Calculated properties

Experimentally, Ta2O5 (Pmmm) has a volume of 12.73 Å³/atom (diffraction). Ta₂O₅ (Cmmm, No. 65) was studied in SevenNet-l3i5 (machine-learned potential), where its volume equals 14 Å³/atom.
Hf4ZrCN4 (R3m) (+2.4% uniaxial strain along [1-100], other dimensions held) was studied in PBEsol, where its density of states within about 0.2 eV of the Fermi level equals 0.303 states/eV per atom.